First-principles data

Q: What does r2SCAN+U give for CoCrF6 [P-1] (at 300 K)?
A: The median mean free path (MFP) of heat-conducting phonons is 19 nm, the v_median of heat-carrying phonons is 3.4 km/s and the median lifetime of heat-carrying phonons is 5.3 ps.

Q: What does DFT (r2SCAN) give for wurtzite aluminium nitride [P6_3mc]?
A: The thermal pressure coefficient along the a axis at 300 K is 2.1 MPa/K, the ∂P_b/∂T at constant strain at 300 K is 2.1 MPa/K and the compressive thermal stress along c per unit temperature rise in a fixed cell at 300 K is 1.6 MPa/K.

Task: estimate the DFT (r2SCAN) result for As1 Si1 V1 [P4/nmm].
Answer: ħω_max 67 meV

Q: What does r2SCAN+rVV10 give for Al1 P1 Se4 [P-42c]?
A: The averaged Al self-IFC is 177 N/m, the averaged P self-IFC is 286 N/m and the averaged Se self-IFC is 136 N/m.

Task: estimate the DFT (r2SCAN) result for Ba3 Na1 Nb1 O6 [R-3c].
Answer: implicit (volume expansion) part of the temperature derivative of the energy gap at 300 K -0.06 meV/K, lattice expansion contribution to the zero-point renormalization of the band gap -10 meV and ΔE_g(300 K) from thermal expansion (incl. zero-point) -22 meV

Q: What does DFT (r2SCAN) give for LiGaSi [F-43m]?
A: The F_vib(50 K) is 47 meV per atom, the F_vib(100 K) is 45 meV per atom, the F_vib(200 K) is 34 meV per atom, the F_vib(298 K) is 13 meV per atom, the F_vib(600 K) is -91 meV per atom and the F_vib(1000 K) is -286 meV per atom.

Task: estimate the r2SCAN + spin-orbit coupling result for CaZn2As2 [P-3m1] (remark: The undoped crystal's own electrons and holes change the coefficient by 10 μV/K or more up to 10¹⁸ per cm³ at 900 K, and the second set's often at heavier doping and lower temperature too. Those values hang on the gap, and on giving electrons and holes the same relaxation time. r2SCAN usually makes a gap too narrow. HSE06 gives these bands a gap of 1.18 eV).
Answer: intrinsic thermopower at 600 K with a scattering rate proportional to the density of states -132 μV/K and intrinsic thermopower at 900 K with a scattering rate proportional to the density of states -66 μV/K

Task: estimate the HSE06 + spin-orbit coupling result for p-type carriers in Bi6 Mo1 O12 [R-3].
Answer: Seebeck coefficient S at T = 900 K and doping concentration 1e+18 cm⁻³ 718 μV/K, Seebeck coefficient S at T = 900 K and doping concentration 1e+19 cm⁻³ 520 μV/K, Seebeck coefficient S at T = 900 K and doping concentration 1e+20 cm⁻³ 324 μV/K and Seebeck coefficient S at T = 900 K and doping concentration 1e+21 cm⁻³ 141 μV/K

Q: What does DFT (r2SCAN) give for As1 Ga1 O6 Sn1 [P-31c]?
A: The upper limit of the phonon spectrum is 768 cm⁻¹, the highest LO phonon frequency at Γ is 760 cm⁻¹, the average phonon frequency is 424 cm⁻¹, the θ_D (from mean phonon frequency) is 813 K, the maximum phonon gap width Δω_max is 9 cm⁻¹ and the zero-point vibrational energy (ZPVE) is 78.8 meV per atom.

Task: estimate the DFT (r2SCAN) result for Ca3 P4 [Fdd2].
Answer: largest component of the Pockels tensor 2.48 pm/V, maximum electro-optic figure of merit n³r 74.8 pm/V and largest electro-optic n³r normalised to the permittivity along the field 4.54 pm/V

Q: What does r2SCAN+rVV10 give for CLYC (caesium lithium yttrium chloride)?
A: The nearest-neighbour bond length d(Li–Cl) is 2.57 Å, the nearest-neighbour bond length d(Y–Cl) is 2.62 Å and the nearest-neighbour bond length d(Cs–Cl) is 3.67 Å.

Q: What does DFT (r2SCAN) give for Be1 N4 Si2 Zn1 [I-4] (300 K)?
A: The phonon thermal conductivity is 53 W m⁻¹ K⁻¹, the κ_L (isotopically pure) is 58 W m⁻¹ K⁻¹, the κ_lat (grain size 100 nm) is 19 W m⁻¹ K⁻¹, the lattice thermal diffusivity is 21 mm²/s, the constant-volume heat capacity is 2.57 MJ/(m³ K) and the heat-capacity-weighted anharmonic linewidth-to-frequency ratio in percent is 0.35.

Task: estimate the HSE06 + spin-orbit coupling result for monoclinic zinc diarsenide.
Answer: intrinsic thermopower along the most conductive direction at 600 K -3 μV/K, intrinsic thermopower along the most conductive direction at 900 K -14 μV/K, thermopower S at 600 K (undoped, direction of second-highest electrical conductivity) -318 μV/K, thermopower S at 900 K (undoped, direction of second-highest electrical conductivity) -164 μV/K, S (undoped, third-best conducting axis, 600 K) -739 μV/K and S (undoped, third-best conducting axis, 900 K) -472 μV/K

Q: What does r2SCAN+rVV10 give for Cl7 Cs3 Mg2 [I4/mmm] (300 K)?
A: The median v_g (heat carriers, lowest-κ direction) is 1.1 km/s and the κ-weighted median phonon lifetime for transport along the least conductive direction is 19 ps.

Q: What does DFT (r2SCAN) give for Ba1 F8 Sr3 [Pm-3m]?
A: The frequency ω of the strongest infrared-active mode is 208 cm⁻¹, the integrated intensity of the strongest infrared absorption band is 2438 km/mol, the combined IR intensity of all vibrational modes is 2561 km/mol and the ω_LO,max is 375 cm⁻¹.

Q: What does DFT (r2SCAN) give for Al1 O6 Y3 [R-3] (300 K)?
A: The phonon thermal conductivity is 9.5 W m⁻¹ K⁻¹, the κ_L (isotopically pure) is 9.5 W m⁻¹ K⁻¹, the κ_lat (grain size 100 nm) is 5.5 W m⁻¹ K⁻¹, the lattice thermal diffusivity is 3.9 mm²/s, the constant-volume heat capacity is 2.46 MJ/(m³ K) and the heat-capacity-weighted anharmonic linewidth-to-frequency ratio in percent is 1.6.

Experimentally, NaMgF3 (Pnma) has a formation enthalpy of -1716 kJ/mol (298 K).
Task: estimate the DFT (r2SCAN) result for perovskite sodium magnesium trifluoride [Pnma].
Answer: formation enthalpy -3.51 eV per atom

Q: What does r2SCAN and r2SCAN+rVV10 give for CdSb2 [Pna21]?
A: The largest component of the Pockels tensor is 2.93 pm/V, the maximum electro-optic figure of merit n³r is 127 pm/V and the largest electro-optic n³r normalised to the permittivity along the field is 9.32 pm/V.

Task: estimate the r2SCAN+U result for the Ba 3d5/2 core level of Ba2 O9 P2 V1 [C2/c].
Answer: core-level binding energy referenced to the VBM 778.26 eV

Task: estimate the DFT (r2SCAN) result for Sc4Ir7Si6 [Im-3m].
Answer: median phonon energy weighted by contribution to the resistivity at 77 K 16 meV

Q: What does DFT (r2SCAN) give for Cr5 Cs1 S8 [C2/m] (remark: without LO-TO splitting)?
A: The highest phonon wavenumber at q = 0 (without LO–TO splitting) is 369 cm⁻¹.

Q: What does DFT (r2SCAN) give for Cr2 Mo1 Si6 [C222] (600 K)?
A: The phonon thermal conductivity in the a direction inside one 100 nm grain is 6.4 W m⁻¹ K⁻¹, the intragrain lattice thermal conductivity along b for a grain size of 100 nm is 6.7 W m⁻¹ K⁻¹ and the κ_L along c in a single 100 nm grain is 8.2 W m⁻¹ K⁻¹.

Task: estimate the HSE06 + spin-orbit coupling result for p-type carriers in In1 La1 S3 [Pnma].
Answer: Seebeck coefficient S at T = 600 K and doping concentration 1e+18 cm⁻³ 702 μV/K, Seebeck coefficient S at T = 600 K and doping concentration 1e+19 cm⁻³ 504 μV/K, Seebeck coefficient S at T = 600 K and doping concentration 1e+20 cm⁻³ 307 μV/K and Seebeck coefficient S at T = 600 K and doping concentration 1e+21 cm⁻³ 117 μV/K

Q: What does DFT (r2SCAN) give for Sc3Ni20B6 [Fm-3m]?
A: The √⟨u²⟩ per Cartesian component for Sc at 0 K is 0.042 Å, the √⟨u²⟩ per Cartesian component for Ni at 0 K is 0.039 Å and the √⟨u²⟩ per Cartesian component for B at 0 K is 0.059 Å.